Simulation summary

compound	space group	functional	remark	bulk-to-shear modulus ratio	P-wave velocity VP [km s⁻¹]	transverse sound velocity [km s⁻¹]	vm [km s⁻¹]	Debye temperature TD [K]	minimum lattice thermal conductivity κ_min [W m⁻¹ K⁻¹]	expt.
La₂O₂(SeO₄)	#15	DFT-r2SCAN	-	2.66	5.32	2.66	2.99	365	1.0	-
Y6MnAs2	P-62m	r2SCAN+rVV10	metallic, and in good metals electrons carry most of the heat	1.56	4.69	2.76	3.06	309	0.66	-
KTiBr₃	#1	r2SCAN+U+rVV10	-	2.16	2.66	1.42	1.59	152	0.32	-
CrAuAl₂	#123	DFT-r2SCAN	metallic, and in good metals electrons carry most of the heat	1.72	5.12	2.93	3.25	392	1.0	-
V₄Mo₃Mn	#123	DFT-r2SCAN	metallic, and in good metals electrons carry most of the heat	2.29	5.91	3.11	3.47	428	1.2	-
BaAlPbH	#156	r2SCAN+rVV10	-	1.25	3.68	2.29	2.52	258	0.54	-
Sc₂Ir₅GeB₂	#127	DFT-r2SCAN	metallic, and in good metals electrons carry most of the heat	2.03	5.43	2.96	3.30	414	1.1	-
GdPd₂Si	#62	DFT-r2SCAN	metallic, and in good metals electrons carry most of the heat	2.79	4.58	2.25	2.53	288	0.74	-
GaCrTi₃Se₈	#160	DFT-r2SCAN	-	1.72	4.39	2.51	2.79	296	0.67	-
PdPt₂AgB	#123	DFT-r2SCAN	metallic, and in good metals electrons carry most of the heat	3.66	4.27	1.91	2.16	263	0.75	-
ScNb₂Fe₉	#166	DFT-r2SCAN	metallic, and in good metals electrons carry most of the heat	1.75	6.12	3.48	3.87	483	1.3	-
Ti3V2W(PO4)6	R3	r2SCAN+U	-	2.27	7.60	4.00	4.48	575	1.6	-
Ti	#72	DFT-r2SCAN	metallic, and in good metals electrons carry most of the heat	2.36	6.18	3.21	3.60	414	1.0	Ti (P63/mmc): longitudinal speed of sound 6130 m/s (293 K), transverse speed of sound 3.12 km/s, mean speed of sound 3.539 km/s (polycrystal, 298 K, Debye average of ultrasonic velocities); Ti (hcp, P63/mmc): Debye temperature 420 K (determined near 4 K)
YNiGaAl₃	#63	DFT-r2SCAN	metallic, and in good metals electrons carry most of the heat	1.55	6.14	3.62	4.01	464	1.1	-
Mg3ZnO4	Cm	DFT-r2SCAN	-	2.71	7.37	3.66	4.11	538	1.6	-
MgRh₃(SO₄)₆	#146	DFT-r2SCAN	-	1.64	5.71	3.31	3.68	472	1.3	-
AgZnPS₄	#33	DFT-r2SCAN	-	1.92	4.31	2.39	2.66	288	0.67	-
Ti₂VRh₅	#55	DFT-r2SCAN	metallic, and in good metals electrons carry most of the heat	3.02	5.91	2.83	3.18	392	1.1	-
MgNb₃Co₈	#156	DFT-r2SCAN	metallic, and in good metals electrons carry most of the heat	4.37	5.39	2.26	2.55	323	1.0	-
Co₂Mn₃S₈	#12	DFT-r2SCAN	-	1.63	5.09	2.96	3.28	375	0.90	-
Ba₁₇Sr₁₂	#160	DFT-r2SCAN	metallic, and in good metals electrons carry most of the heat	2.26	2.24	1.18	1.32	98	0.16	-
cubic ZnIn2S4	Fd-3m	DFT-r2SCAN	-	2.38	5.12	2.66	2.97	318	0.75	-
VPO₄	#62	r2SCAN+U	-	1.20	6.35	3.99	4.39	576	1.5	-
CsGaHP3O10	P2/c	DFT-r2SCAN	-	1.97	4.94	2.72	3.03	370	0.97	-
La8Ir3Te4S	R-3m	r2SCAN+rVV10	metallic, and in good metals electrons carry most of the heat	2.58	3.63	1.84	2.06	197	0.42	-
Sc₃RuZn₈	#160	DFT-r2SCAN	metallic, and in good metals electrons carry most of the heat	1.55	5.30	3.12	3.46	413	1.0	-
VMnAl	#107	DFT-r2SCAN	metallic, and in good metals electrons carry most of the heat	1.13	6.52	4.15	4.57	565	1.4	-
Mg₂FeNbO₆	#146	r2SCAN+U	-	2.04	7.85	4.27	4.77	646	1.9	-
La4RhPd3	Pmm2	DFT-r2SCAN	metallic, and in good metals electrons carry most of the heat	3.83	3.49	1.54	1.73	176	0.43	-
LaY₄Se₅	#166	DFT-r2SCAN	metallic, and in good metals electrons carry most of the heat	2.33	4.63	2.42	2.71	277	0.62	-
Ti₆Ni₁₆Ge₇	#225	DFT-r2SCAN	metallic, and in good metals electrons carry most of the heat	2.15	6.32	3.38	3.78	486	1.4	-
BaCu₅In	#119	DFT-r2SCAN	metallic, and in good metals electrons carry most of the heat	3.78	3.58	1.58	1.79	206	0.56	-